DFT results

formula  symmetry  method  predicted energy of the 5d–4f luminescence of Ce³⁺ [eV]
NaLuO$_{2}$  R$\bar{3}$m  an estimate of Ce³⁺'s light (PBEsol ΔSCF and a learned potential's force constants, scaled to measurement)  2.58